Computed values

Calculations on Mg2RhSr2 (space group P21/m) with r²SCAN yield a ΔE_f of -0.3 eV per atom. With PBEsol, we obtain for Tl2Ni2VS4 (space group C222) a volume per atom of 20 Å3/atom. With r²SCAN, we obtain for AuLiO2 (space group C2/m) a ΔE_f of -0.9 eV per atom. With r²SCAN, we obtain for Pd2InAl (space group P4/mmm) a net spin moment of 0.0 μB/atom. Calculations on Cs2TeSe2 (space group Imm2) with r2SCAN+rVV10 yield a net spin moment of 0.0 μB/atom. Calculations on AgI (space group P63/mmc) with r2SCAN+D4 yield a ΔE_f of -0.2 eV per atom. Experimentally, AgI (phase not stated) has a formation enthalpy of -61.84 kJ/mol (298 K). With r²SCAN, we obtain for NaPSn (space group P63mc) a calculated VBM–CBM gap of 0.9 eV. When it is measured, the optical gap is 0.95 eV (from a Tauc plot for an indirect gap, at an unstated temperature, by diffuse reflectance). With r²SCAN, we obtain for Ca3Co4Ge4 (space group I-43m) a density of 5.58 g/cm^3, a cohesive energy E_c of 4.13 eV per atom and a DOS(E_F) of 0.522 per eV per atom. Calculations on Cs3Au3Sb2 (space group R-3m) with r2SCAN+rVV10 yield a density of 7.13 g/cm^3, an energy above the convex hull of competing phases of -38 meV/atom and a cohesive energy E_c of 2.97 eV per atom. With r2SCAN+rVV10, we obtain for F6HfMg (space group R-3) a density of 4.87 g/cm^3, an energy above the convex hull of competing phases of 12 meV/atom and a cohesive energy E_c of 5.74 eV per atom. Calculations on O3W (space group Cmcm) with r2SCAN+D4 yield a conduction-band density of states effective mass of 1.06 m0, a closest approach in energy of the next band to the lowest conduction band in the vicinity of the CBM of 0.16 eV, a lightest principal electron mass of 0.20 m0, a vertical energy gap from the conduction band edge to the next band up of 0.20 eV, a hole density-of-states effective mass of 5.72 m0 and a minimum energy spacing between the highest and second-highest valence bands near the band edge of 0.00 eV. Experimentally, O3W (P21/c) has an electron mass of 0.9 m_e (298 K, approximate value). Calculations on S2SrTe (space group P-421m) with HSE06 yield a calculated E_g^dir of 2.11 eV. With HSE06, we obtain for Ag2SrSnSe4 (space group I222) a calculated VBM–CBM gap of 0.6 eV. Calculations on MoSeTe (space group P63mc) with rev-vdW-DF2 yield a net spin moment of 0.0 μB/atom. With r²SCAN, we obtain for LiMgIn5 (space group P4/mmm) a calculated VBM–CBM gap of 0.0 eV. With r²SCAN, we obtain for BeLiSi (space group P-6m2) a density of 1.91 g/cm^3, an energy above the convex hull of competing phases of 94 meV/atom, a cohesive energy E_c of 3.40 eV per atom and a DOS(E_F) of 0.17 per eV per atom.